Calculated properties

Crystal	Symmetry	System	Method	Remark	Result	measured
rhombohedral Li<sub>2</sub>TiCl<sub>6</sub>	R-3	-	DFT-LDA	-	calculated band gap 2.14 eV	-
TiAlO3	R-3	+0.5% biaxial strain in the (0001) plane	PBEsol+DMFT	-	largest lasting moment of a d shell in the paramagnet 0.648 μB; largest instantaneous moment of a d shell 1.359 μB; mass enhancement of the quasiparticles 2.254	-
BaCu2O2	I41/amd	-	PBEsol0	-	calculated band gap 3.31 eV	-
GeNb3C3Sn	R3m	-	PET-OMAD-S (machine-learned potential)	-	shear modulus (Hill average) 29.57 GPa; Young's modulus (Hill average) 83.16 GPa; elastic constant C11 192.4 GPa; elastic constant C12 103.7 GPa; elastic constant C13 121.4 GPa; elastic constant C33 277.8 GPa	-
tetragonal LaYPt<sub>2</sub>B<sub>2</sub>N<sub>2</sub>	P4mm	-	DFT (PBEsol)	-	bulk modulus 195 GPa	-
monoclinic InSi<sub>3</sub>C<sub>3</sub>N	Pm	-	PET-OMat-S (machine-learned potential)	-	lowest optical phonon at the zone centre (negative if imaginary) 142.8 cm⁻¹	-
cubic CuGaC<sub>4</sub>N<sub>4</sub>	P-43m	-0.75% [111] uniaxial strain	DFT (PBEsol)	-	energy relative to the unstrained cell 0.067 meV/atom; uniaxial stress, positive in tension -0.145 GPa	-
rhombohedral MgCd<sub>3</sub>S<sub>2</sub>Se<sub>2</sub>	R-3m	-	hybrid DFT (HSE06)	-	volume 21.0 Å³/atom	-
trigonal lanthanum yttrium oxide (LaYO<sub>3</sub>)	P-3m1	-1% [0001] uniaxial strain	DD-r²SCANH	-	calculated band gap 6.23 eV	-
trigonal TaNb<sub>2</sub>SiC<sub>4</sub>	P3m1	-	DFT (r2SCAN)	-	density of states within about 0.2 eV of the Fermi level 0.473 states/eV per atom	-
monoclinic BaPbCdO<sub>2</sub>Cl<sub>2</sub>	Cm	-	DD-r²SCANH	-	calculated smallest direct gap 4.952 eV	-
orthorhombic tin(II) sulfide (SnS)	Cmc2<sub>1</sub>	-	PBE0	-	calculated smallest direct gap 2.231 eV	SnS (α, orthorhombic): smallest direct gap = 1.3 eV
CsInH4	F-43m	-	SCAN+rVV10	-	volume 21.6 Å³/atom	-
tetragonal Zr<sub>2</sub>NiAl<sub>8</sub>	P4/mmm	-	MACE-MPA-0 (machine-learned potential)	-	elastic constant C44 84.23 GPa; Poisson's ratio (Hill average) 0.233; longitudinal speed of sound in a polycrystal 7.161 km/s; transverse speed of sound in a polycrystal 4.227 km/s; elastic Debye temperature 549.0 K	-
MgCd3S3Se	P3m1	-	DFT (r2SCAN)	without LO-TO splitting	top optical phonon 323 cm-1	-
Hf4AgSnN2	P-6m2	-	DFT (PBEsol)	-	volume 16.0 Å³/atom	-
orthorhombic HgSnSe	Cmme	-2% isotropic strain within the (001) plane	DFT-LDA	-	density of states within about 0.2 eV of the Fermi level 0.169 states/eV per atom; energy relative to the unstrained cell 9.366 meV/atom; mean in-plane stress, positive in tension -3.131 GPa	-
tetragonal ZnV<sub>2</sub>Ga<sub>4</sub>	I4/mmm	in the unit cell of MgV<sub>2</sub>Ga<sub>4</sub>	AM05	-	density of states within about 0.2 eV of the Fermi level 0.494 states/eV per atom	-
tetragonal Rb<sub>2</sub>CuF<sub>5</sub>	P4/mmm	-	DFT (PBEsol)	not the ground state; doubtful	shear modulus (Hill average) 12.84 GPa; Young's modulus (Hill average) 32.91 GPa; elastic constant C11 40.71 GPa; elastic constant C12 6.19 GPa; elastic constant C13 19.68 GPa; elastic constant C33 69.95 GPa	-
hexagonal SiGe	P-6m2	-	PET-MAD-S 1.6 (machine-learned potential)	-	mean lattice thermal conductivity at 300 K 83.09 W/(m K); lattice thermal conductivity across the c axis at 300 K 91.56 W/(m K); lattice thermal conductivity along the c axis at 300 K 66.17 W/(m K); mean lattice thermal conductivity at 300 K with a single isotope of each element 97.30 W/(m K)	-
rock salt calcium telluride	-	-	DFT (PBEsol)	-	volume 31.3 Å³/atom	volume = 31.93 Å³/atom (diffraction)
monoclinic MgZn<sub>3</sub>Se<sub>2</sub>Te<sub>2</sub>	Pm	-	DFT (r2SCAN)	-	volume 26.6 Å³/atom	-
rhombohedral yttria (Y<sub>2</sub>O<sub>3</sub>)	R-3c	-	MACE-MPA-0 (machine-learned potential)	-	highest zone-centre vibration of the computed cell 560.3 cm⁻¹	-
hexagonal BaAg<sub>2</sub>Sn<sub>3</sub>	P6/mmm	-	PET-OMat-S (machine-learned potential)	-	bulk modulus 46 GPa	-